* PdTe2 in P-3m1, at 2 GPa: PET-OMAD-S (machine-learned potential) c44 45.16 GPa, ν (Hill average) 0.330, polycrystalline P-wave velocity 3.893 km/s, transverse acoustic velocity v_T in polycrystalline form 1.963 km/s, Θ_D (elastic) 229.9 K; vs experiment: PdTe2 (CdI2-type 1T, P-3m1) at ambient pressure: Debye temperature = 207 K (single crystal, calorimetric, specific heat)